Computed values

Task: estimate the DFT-PBE result for tetragonal gallium orthophosphate (GaPO$_{4}$) in I4$_{1}$/amd.
Answer: volume 9.8 Å³ per atom
In the lab, GaPO4 (P3121) shows a volume of 12.74 Å³/atom (293 K, diffraction).

Task: estimate the LAK result for tetragonal AlLi$_{3}$P$_{2}$ in I-42d.
Answer: volume 16.2 Å³ per atom